Calculated properties

rock-salt TiC (No. 225), -1% [110] uniaxial strain / r2SCAN / density of states within about 0.2 eV of the Fermi level 0.127 states/eV per atom / energy relative to the unstrained cell 1.437 meV/atom / uniaxial stress, positive in tension -4.536 GPa
Mg3SeTe2 (I-4m2) / PET-MAD-S 1.6 (machine-learned potential) / elastic constant C44 21.02 GPa / Poisson's ratio (Hill average) 0.332 / longitudinal speed of sound in a polycrystal 4.027 km/s / transverse speed of sound in a polycrystal 2.020 km/s / elastic Debye temperature 214.5 K
NiMnSb2O8 (Cmmm) / PET-OMat-S (machine-learned potential) / bulk modulus 173 GPa
kesterite Cu2ZnSnSe4, -1% [100] uniaxial strain / HSE06 / calculated band gap 0.8 eV [experiment: unstrained Cu2ZnSnSe4 (tetragonal, I-4): band gap 1.0 eV]
rock-salt BaO (No. 225) / LDA / hole mass (harmonic mean over directions) 0.931 m_e
Au4Ga4Se7Te (P3m1) / HSE06+D3(BJ) (remark: doubtful: it includes the strain energy of another functional's geometry) / formation energy 0.0 eV/atom
tin vanadium sulfide SnV2S6 (No. 12), antiferromagnetic order between adjacent (010) planes / OFR2 (remark: doubtful: the average over energy may be far from the value at the Fermi level itself, and can even change the other way) / density of states within about 0.4 eV of the Fermi level 0.571 states/eV per atom
ruthenium copper phosphide RuCuP (No. 216), lattice fixed to that of RuPtP / SCAN / calculated band gap 0.0 eV
AgPO3 (R-3), on the lattice of AgVO3 / LDA / electron effective mass 0.24 m_e
CuTi2Sb3 (P-4m2), on the lattice of CuTa2Sb3 / r2SCAN+SOC / density of states within about 0.2 eV of the Fermi level 0.739 states/eV per atom
tantalum zinc carbide Ta2ZnC (No. 166) / RPA@r2SCAN / formation energy -0.4 eV/atom
Sr2SiGeH12 (R-3m), +2.4% biaxial strain in the (0001) plane / HSE06 / calculated band gap 1.9 eV
PtSbSe (No. 198) / PBEsol / bulk modulus 115 GPa
magnesium lanthanum tantalum oxide Mg2LaTaO6 (No. 146) / MACE-MPA-0 (machine-learned potential) / formation energy -3.1 eV/atom
C8H6S2 (P21/c), +2.4% shear strain between [001] and [010] / r2SCAN+D3(BJ) / lowest optical phonon at the zone centre (negative if imaginary) 35.78 cm⁻¹
intermetallic Co2AgAl (No. 123) / EAM (force field) / volume 14 Å³/atom
Sn3Zr2SSe9 (No. 156), -1.5% [11-20] uniaxial strain / rev-vdW-DF2 / volume 25 Å³/atom
Sc4SiO8 (No. 12) / MACE-MPA-0 (machine-learned potential) (remark: without LO-TO splitting) / highest zone-center phonon 852 cm-1
PbBi3Fe3TiO12 (No. 146) / BEEF-vdW (remark: doubtful: it includes the strain energy of another functional's geometry) / formation energy -1.5 eV/atom
intermetallic FeCoPd4Ni10 (No. 12), +0.5% [010] uniaxial strain / HSE03 / density of states within about 0.4 eV of the Fermi level 0.380 states/eV per atom / spin polarisation near the Fermi level -42.21 % / largest spin moment on one atom 3.398 μB
barium calcium tantalum sulfide Ba2CaTaS6 (No. 12) / PBEsol / density of states within about 0.2 eV of the Fermi level 0.607 states/eV per atom
In4NP2Sb (No. 6) / r2SCAN / density 5.461 g/cm³ / mean distance to the nearest neighbour 2.408 Å / lattice constant a 7.170 Å / lattice constant b 4.079 Å / lattice constant c 7.258 Å / β of the conventional cell 109.8 °
MnP-type ZrTe, P = 2 GPa / MS-PBEl / volume 24 Å³/atom [experiment: ZrTe (Pnma) at ambient pressure: volume 24.20 Å³/atom (293 K, diffraction)]
ordered K2.5Li0.5Sb0.5As0.5 (No. 160) / HSE06 / lattice constant a 5.870 Å / lattice constant c 28.50 Å / density 2.338 g/cm³ / mean distance to the nearest neighbour 3.148 Å